First-principles data

1. Ag2In2Sb in P-3m1: LDA (remark: doubtful: it includes the strain energy of another functional's geometry) ΔE<sub>f</sub> 0.09 eV/atom
2. monoclinic ordered GaP<sub>0.4</sub>As<sub>0.6</sub> in C2, no. 5: r²SCAN+D3(BJ)-ATM m<sub>h</sub>* (harmonic average over directions) 0.168 m_e
3. orthorhombic Zr<sub>2</sub>TiAg<sub>3</sub>Zn<sub>3</sub>In<sub>3</sub> in Cmm2, no. 35: r2SCAN bulk modulus B<sub>0</sub> 100 GPa
4. hexagonal ordered GdCuGe<sub>0.5</sub>Sn<sub>0.5</sub> in P-6m2, no. 187: HSE06 Voigt–Reuss–Hill shear modulus 53.95 GPa, VRH-averaged elastic modulus E 132.5 GPa, elastic modulus C<sub>11</sub> 177.1 GPa, elastic modulus C<sub>12</sub> 55.13 GPa, elastic modulus C<sub>13</sub> 49.81 GPa, elastic modulus C<sub>33</sub> 97.46 GPa
5. HfPtS4 in P-3m1, +1% biaxial strain in the (0001) plane: optB88-vdW strain energy 2.437 meV/atom, direction-averaged in-plane stress σ<sub>ip</sub> (positive for tension) 1.853 GPa
6. hexagonal ZnMoN<sub>2</sub> in P6<sub>3</sub>mc, no. 186, biaxial ε<sub>∥</sub> = +3%, (10-10) plane: r²SCAN-L electronic density of states near the Fermi level (within about 0.2 eV) 0.039 states/eV per atom
7. tetragonal MgAg<sub>3</sub> in I4/mmm, no. 139: r2SCAN bulk resistivity × MFP, basal plane 8.985 10⁻¹⁶ Ω m², ρλ product along [001] 8.473 10⁻¹⁶ Ω m²
8. AlSiCN in P3m1, -2.4% biaxial strain in the (0001) plane: WC calculated E<sub>gap</sub> 2.93 eV
9. Ti4Mg3 in P6/mmm: EAM (force field) (remark: without LO-TO splitting) top zone-centre optical mode 580 cm⁻¹
10. rhombohedral MoB<sub>3</sub> in R-3m, no. 166: PET-OMAD-S (machine-learned potential) mean atomic volume 9.1 Å³ per atom
11. tetragonal ordered CdSn<sub>0.5</sub>Ge<sub>0.5</sub>As<sub>2</sub> in I-42m, no. 121: PBEsol bulk modulus B<sub>0</sub> 57 GPa
12. GaAs, ε_[111] = +2.4%, uniaxial: MS2 mean atomic volume 23.3 Å³ per atom [measured: unstrained GaAs (F-43m): volume 22.59 Å³/atom (diffraction)]
13. tetragonal BaAuInGe<sub>2</sub> in I4mm, no. 107: HSE06 calculated E<sub>gap</sub> 0.00 eV
14. orthorhombic ordered VTa<sub>0.5</sub>Nb<sub>0.5</sub>C<sub>2</sub> in Pmmm, no. 47: PBEsol ΔE<sub>f</sub> -0.53 eV/atom
15. triclinic SbBr<sub>3</sub> in P-1, no. 2, at a pressure of 4 GPa: PBEsol+D3(BJ) mean atomic volume 26.5 Å³ per atom [measured: SbBr3 (P212121) at ambient pressure: volume 34.39 Å³/atom (diffraction)]
16. orthorhombic ordered In<sub>0.5</sub>Ga<sub>0.5</sub>P in Pmn2<sub>1</sub>, no. 31: PET-MAD-S 1.6 (machine-learned potential) mean atomic volume 22.9 Å³ per atom
17. tetragonal IrPt<sub>4</sub> in I4/m, no. 87: SevenNet-l3i5 (machine-learned potential) elastic modulus C<sub>44</sub> 91.05 GPa, ν<sub>VRH</sub> 0.384, isotropic aggregate V<sub>P</sub> 4.161 km/s, transverse elastic wave velocity in the polycrystal 1.803 km/s, Debye temperature (elastic) 243.7 K
18. NbTaW4 in Cmmm: PET-OMAD-S (machine-learned potential) (remark: without LO-TO splitting) top zone-centre optical mode 223 cm⁻¹
19. ScLuO3 in P-6m2: HLE17 electron effective mass m* 0.62 m_e
20. cubic MgZrIrIn in F-43m, no. 216: HSE06 mean atomic volume 17.8 Å³ per atom
21. tetragonal AuAlS<sub>2</sub> in I-42d, no. 122: N12 electron effective mass m* 0.20 m_e
22. orthorhombic SrHfO<sub>3</sub> in Cmcm, no. 63: HSE06 ΔE<sub>f</sub> -3.35 eV/atom [measured: SrHfO3 (monoclinic): formation enthalpy -1783.6 kJ/mol (298 K)]
23. triclinic Na<sub>2</sub>TlBiI<sub>4</sub>Br<sub>2</sub> in P1, no. 1: PBEsol direction-averaged optical dielectric constant 4.920, long-wavelength index of refraction (isotropic average) 2.218
24. tetragonal Y<sub>3</sub>Sc<sub>2</sub>Ga<sub>2</sub>N<sub>7</sub> in I4/mmm, no. 139: v2-sregTM m<sub>h</sub>* (harmonic average over directions) 0.345 m_e
25. rhombohedral In<sub>2</sub>Ga<sub>3</sub>NAs<sub>4</sub> in R3m, no. 160: SG4 lowest ω<sub>opt</sub>(Γ) (< 0 if imaginary) 33.37 cm⁻¹
26. orthorhombic VSi<sub>2</sub> in Fddd, no. 70, biaxial ε<sub>∥</sub> = -0.5%, (100) plane: HSE06 lowest ω<sub>opt</sub>(Γ) (< 0 if imaginary) 214.2 cm⁻¹
27. tetragonal NiCuIn<sub>4</sub> in P4/mmm, no. 123, at a pressure of 3 GPa: PET-MAD-S 1.6 (machine-learned potential) mean atomic volume 19.4 Å³ per atom
28. rhombohedral Ag<sub>3</sub>NbS<sub>3</sub>Se in R3m, no. 160: LDA m<sub>h</sub>* (harmonic average over directions) 0.633 m_e
29. tetragonal Ti<sub>4</sub>IrPd in P4/mmm, no. 123: r2SCAN mean atomic volume 15.6 Å³ per atom
30. CsNaMgSe2 in I-4m2: optB88-vdW ΔE<sub>f</sub> -1.30 eV/atom
31. Ge7S2SeTe4 in R3m: PET-MAD-S 1.6 (machine-learned potential) (remark: doubtful: the cell is unstable against strain in DFT) bulk modulus B<sub>0</sub> 30 GPa
32. tetragonal Cu<sub>2</sub>NiSn in P4/mmm, no. 123: MACE-MPA-0 (machine-learned potential) Voigt–Reuss–Hill shear modulus 46.30 GPa, VRH-averaged elastic modulus E 123.8 GPa, elastic modulus C<sub>11</sub> 165.4 GPa, elastic modulus C<sub>12</sub> 115.6 GPa, elastic modulus C<sub>13</sub> 98.19 GPa, elastic modulus C<sub>33</sub> 186.4 GPa